First-principles data

WSSe, neutral W vacancy in a sheet, 36-atom cell
functional: DFT (PBE)
computed largest eigenvalue gap in the neighborhood of the Fermi level: 0.660 eV
computed HOMO-LUMO gap: 0.175 eV

AgCuAl [P3m1, trigonal], neutral missing aluminum atom (VAl), 27-atom cell, from the pure elements
functional: DFT (PBEsol)
defect formation energy: 1.14 eV

MgZn$_{3}$S$_{4}$ [P3m1, trigonal], (11$\bar{2}$0) surface plane, 5.7 Å film
functional: PET-MAD-S 1.6 (machine-learned potential)
surface energy σ: 0.55 J/m²

HfZrNbTe$_{6}$, atomically thin sheet
functional: DFT (PBE)
remark: doubtful
DOS within ~0.4 eV of E$_{F}$: 0.469 states/eV per atom

GaPO4 [I-4]
functional: MACE-MPA-0+D3(BJ) (machine-learned potential)
cell volume per atom: 15.1 Å³ per atom
observed: GaPO4 (P3121): volume = 12.74 Å³/atom (293 K, diffraction)

NaLi$_{3}$C$_{2}$O$_{6}$ [C2/m, monoclinic]
functional: DFT (PBEsol)
highest zone-center phonon frequency of the computed cell: 1470 cm-1

2H-TaS2 [P63/mmc], sheet, 4 layers
functional: vdW-DF-cx
DOS within ~0.2 eV of E$_{F}$: 0.755 states/eV per atom

Ga$_{2}$AlN$_{3}$ [Cm, monoclinic], neutral missing nitrogen atom (VN) (site 6 of 6), 36-atom cell, from the pure elements
functional: r²SCAN+D4
remark: doubtful: it includes the strain energy of another functional's geometry
defect formation energy: 5.46 eV

CdHgSSe [P3m1, trigonal], (11$\bar{2}$0) surface plane, 6.3 Å film
functional: DFT (PBE)
E$_{vac}$ − E$_{CBM}$: 4.12 eV

ZrTi$_{3}$O$_{8}$ [Cmmm, orthorhombic], (100) surface plane, 9.9 Å film
functional: MACE-MPA-0 (machine-learned potential)
surface energy σ: 0.63 J/m²

zinc-blende GaP, (110) surface plane, 9.7 Å film
functional: DFT-LDA
computed smallest valence-to-conduction band gap at the same k-point: 1.597 eV
observed: bulk GaP (zincblende, F-43m): smallest direct gap = 2.8 eV (Γ15v to Γ1c)

M'-YTaO$_{4}$, (010) surface plane, 5.5 Å film
functional: DFT (PBE)
E$_{vac}$ − E$_{CBM}$: 2.90 eV